First-principles data

HSE12s+SOC predicts that Ta2Se3 (No. 11) (+1.2% biaxial strain in the (100) plane) has a N(E) within ~0.2 eV of EF of 0.289 states/eV per atom.
hybrid DFT (HSE06) gives Hf2N2Se (P-3m1) a calculated bandgap of 1.43 eV.
hybrid DFT (HSE06) predicts that Cd4MgBeSe5Te (Cm) has a mean atomic volume of 27.4 Å^3/atom.
DFT (r2SCAN) predicts that Pb2HfNbO6 (R3m) (remark: without LO-TO splitting) has a maximum zone-center phonon frequency (no LO-TO splitting) of 771 cm^-1.
DFT (PBEsol) gives Mg2La4SrBaO10 (No. 97) an orientationally averaged electronic relative permittivity εr,∞ of 4.571, a zero-frequency electronic refractive index (directional average) of 2.138 and an optical birefringence (extraordinary minus ordinary) of -0.103.
DFT (PBEsol) predicts that AlInCdSe4 (No. 82) has a single-crystal elastic constant C13 of 27.97 GPa, a single-crystal elastic constant C33 of 44.36 GPa, a single-crystal elastic constant C44 of 25.80 GPa, a Hill-averaged Poisson ratio of 0.281, an aggregate compressional wave velocity VP of 3.295 km/s and a transverse acoustic velocity vT in polycrystalline form of 1.818 km/s.
PBEsol+DMFT predicts that AlZr2Ti (No. 139) has a max. long-lived d moment (PM state) of 0.256 Bohr magnetons, a largest instantaneous d-shell moment m_inst of 1.653 Bohr magnetons and a quasi-particle mass in units of the bare band mass of 1.100.
PET-OMat-S (machine-learned potential) predicts that GaInAsSb (No. 160) has an E_f of -0.12 eV atom⁻¹.
DFT (PBEsol) gives Al4Fe5Si (No. 123) (+1.5% biaxial strain in the (110) plane) a mean atomic volume of 11.5 Å^3/atom.
hybrid DFT (HSE06) predicts that KF2 (No. 139) (remark: without LO-TO splitting) has a maximum zone-center phonon frequency (no LO-TO splitting) of 450 cm^-1.
rev-vdW-DF2 predicts that In2BaTe3Se (No. 5) has an effective mass of electrons of 0.28 m₀.
DD-RSH-CAM predicts that Ag2CdI4 (P-42m) has a calculated smallest valence-to-conduction band gap at the same k-point of 3.866 eV.
optB88-vdW predicts that Sn3Cd3Se5Te (No. 156) has a calculated smallest valence-to-conduction band gap at the same k-point of 0.966 eV.
DFT (r2SCAN) gives BaSr4 (R-3m) a length of lattice vector a of 6.884 Å, a lattice parameter c of 20.98 Å, a mass per unit volume of 2.822 g/cm3 and a mean distance to the closest neighbouring atom of 4.181 Å.
DFT (PBEsol) gives Mg4ZnSe5 (R3m) (-1.5% uniaxial strain along [1-100]) a strain-induced change in total energy of 0.849 meV atom⁻¹ and a uniaxial normal stress (compression negative) of -0.707 GPa.
HISS+SOC predicts that BaNb2O6 (barium metaniobate) (No. 12) (-2.4% uniaxial strain along [001], other dimensions held) (remark: without LO-TO splitting) has a maximum zone-center phonon frequency (no LO-TO splitting) of 910 cm^-1.
r²SCAN+rVV10 gives GaRe2C (No. 160) a N(E) within ~0.2 eV of EF of 0.720 states/eV per atom and a Fermi velocity averaged over the Fermi surface of 3.651 10⁵ m/s.
DFT (r2SCAN) gives CuScO2 (No. 113) a mean atomic volume of 10.9 Å^3/atom. Experimentally, CuScO2 (P63/mmc) has a volume of 12.74 Å³/atom (290 K, diffraction).
DFT (r2SCAN) gives Co2LaSi (No. 166) a softest optical mode frequency at q = 0 (negative if unstable) of 77.84 cm^-1.
PET-OMat-S (machine-learned potential) gives V3WN4 (No. 35) a VRH shear modulus G of 236.3 GPa, an aggregate Young's modulus Y (VRH) of 579.7 GPa, a Hill-averaged Poisson ratio of 0.227, an aggregate compressional wave velocity VP of 8.618 km/s, a transverse acoustic velocity vT in polycrystalline form of 5.125 km/s and a Debye temperature derived from elastic moduli of 810.4 K.
r²SCAN-L predicts that CuTi3 (No. 225) (remark: doubtful: the cells may be in different spin or electronic states, so their differences needn't come from the stated change) has a N(E) within ~0.2 eV of EF of 1.297 states/eV per atom and a Fermi velocity averaged over the Fermi surface of 2.242 10⁵ m/s.
optPBE-vdW predicts that rock-salt tin selenide (No. 225) (-4.5% uniaxial strain along [111]) (remark: without LO-TO splitting) has a maximum zone-center phonon frequency (no LO-TO splitting) of 44 cm^-1.
DFT (PBEsol) gives BaPo (Fm-3m) (remark: doubtful) a static relative permittivity of 14.1.
GLLB-SC predicts that Mg4TeSe3 (No. 215) has a mh* (harmonic average over directions) of 0.586 m₀.